First-principles data

tellurium-I, -2% equibiaxial strain in (0001) | PBE+D3(BJ) (remark: without LO-TO splitting) | top zone-centre optical mode 124 cm⁻¹ [observed: unstrained Te (P3221): highest zone-centre phonon 141 cm⁻¹ (Raman at room temperature)]
AuGaTe₂ (space group C2/m) | PET-MAD-S 1.6 (machine-learned potential) (remark: doubtful: it relaxed to a cell whose proportions differ from the given one's by over 8%) | cell volume per atom 25.9 Å³/atom
HfS2 (space group P42/nmc) | GLLB-SC | theoretical electronic band gap 1.71 eV [observed: HfS2 (CdI2-type layered hexagonal, P-3m1): band gap 2.01 eV (single crystal, 300 K, optical absorption)]
B₄Li₆NiO₁₀ (space group P1̄) | PBE+U | unit cell dimension a 3.273 Å | b-axis lattice constant 6.690 Å | lattice parameter c 9.309 Å